Calculated properties

vdW-DF-cx+U gives FeAs2 (Pnnm) a VRH shear modulus G of 117.2 GPa, a Young's modulus (Voigt–Reuss–Hill average) of 274.3 GPa, a Poisson's ratio from the Hill-averaged bulk and shear moduli of 0.170, an isotropic aggregate VP of 6.219 km/s, a transverse sound velocity vt of the polycrystalline aggregate of 3.920 km/s and an elastic Debye temperature θD of 521.6 K. Experimentally, it has a Debye temperature of 510 K (single crystal, calorimetric, specific heat).